Simulation summary

## tetragonal Ti8Cr [I4/mmm, No. 139]
GGA-PBEsol results
volume: 15.9 Å³/atom

## trigonal PbHg2Te3 [P-3m1, No. 164], at 3 GPa
TM results
volume: 27.8 Å³/atom

## MoRu2Co [Cmcm]
MACE-MPA-0 (machine-learned potential) results
volume: 13.5 Å³/atom

## tetragonal CrCo7 [P4/mmm, No. 123], -1.5% biaxial strain in the (001) plane
GGA-PBEsol results
remark: doubtful
volume: 10.2 Å³/atom

## Cs2CuCl3Br [I4mm]
GGA-PBEsol results
volume: 30.0 Å³/atom

## rhombohedral Sc2SbSe [R-3m, No. 166], -3.6% biaxial strain in the (11-20) plane
GGA-PBEsol results
volume: 21.0 Å³/atom

## SnPtS4 [I41md]
PET-MAD-S 1.6 (machine-learned potential) results
volume: 21.0 Å³/atom

## perovskite-type Mn4C [Pm-3m]
SevenNet-l3i5 (machine-learned potential) results
volume: 10.7 Å³/atom

## hexagonal FeSe [P6_3/mmc, No. 194]
r²SCAN results
remark: not the ground state; doubtful: it relaxed to a cell whose proportions differ from the given one's by over 8%
volume: 18.1 Å³/atom
experimental value: volume = 17.06 Å³/atom (diffraction)

## triclinic Sn4SiCGe4 [P1, No. 1], -1% biaxial strain in the (001) plane
GFN1-xTB (tight binding) results
volume: 22.9 Å³/atom

## tetragonal BeZn4Se5 [I-4, No. 82]
PBEsol+D3(BJ) results
volume: 20.5 Å³/atom

## trigonal AuAgF6 [P312, No. 149]
rMS-RPBEl results
volume: 16.4 Å³/atom

## tetragonal GeV2C2Sn [I-4m2, No. 119]
r²SCAN results
volume: 16.3 Å³/atom

## tetragonal YSb2O4Cl [P4/mmm, No. 123]
HSE results
volume: 15.5 Å³/atom

## tetragonal CoNiGa2 [P4/mmm, No. 123], P4/mmm order with 11% unlike pairs
r²SCAN results
volume: 11.8 Å³/atom

## TaTiNb16 [C2/m]
MACE-MPA-0 (machine-learned potential) results
volume: 18.2 Å³/atom

## hexagonal Cu10AlPt [P-62m, No. 189]
revTPSS results
volume: 11.9 Å³/atom

## tetragonal Hg4Cu3 [I4/mmm, No. 139]
optPBE-vdW results
volume: 18.9 Å³/atom

## WSnS3Se [Pm]
r2SCAN+rVV10 results
volume: 22.3 Å³/atom

## Cs3PSeS2 [Cm], Cm order with 33% unlike pairs
PET-MAD-S 1.6 (machine-learned potential) results
volume: 35.7 Å³/atom

## tetragonal Sr2Ag2CoO2Se2 [I4/mmm, No. 139]
r²SCAN results
volume: 18.2 Å³/atom

## tetragonal Cd4SnTe5 [I4/mmm, No. 139]
r²SCAN results
volume: 28.9 Å³/atom

## tetragonal SrFeAlSe4 [P4/nbm, No. 125]
rSCAN results
volume: 27.1 Å³/atom

## triclinic C15H10O2 [P-1, No. 2], at 0.5 GPa
r2SCAN+D3(BJ)-ATM results
remark: doubtful: the cell isn't fully relaxed
volume: 9.0 Å³/atom
experimental value: C15H10O2 (P-1) at ambient pressure: volume = 9.78 Å³/atom (296 K, diffraction)

## TiMo3Se2Te6 [P3m1], -0.5% biaxial strain in the (0001) plane
r2SCAN+rVV10 results
volume: 24.7 Å³/atom

## orthorhombic ordered Sn0.6Ge0.4 [Imm2, No. 44], -1% uniaxial strain along [001]
r²SCAN results
volume: 29.8 Å³/atom

## Li2TlGaSe4 [I-42m]
HSE results
volume: 25.0 Å³/atom

## monoclinic Ni5Sn [C2/m, No. 12], spins alternating (010) planes
GGA-PBEsol results
volume: 11.7 Å³/atom

## orthorhombic MoCo [Pnma, No. 62]
GGA-PBEsol results
volume: 12.6 Å³/atom

## tetragonal Ga3PBi2 [P4/mmm, No. 123]
HSE results
volume: 22.4 Å³/atom

## tetragonal BaIrPb [P4/nmm, No. 129]
r2SCAN+SOC results
volume: 29.6 Å³/atom

## PbSe3 [P21/m]
rev-vdW-DF2 results
volume: 29.3 Å³/atom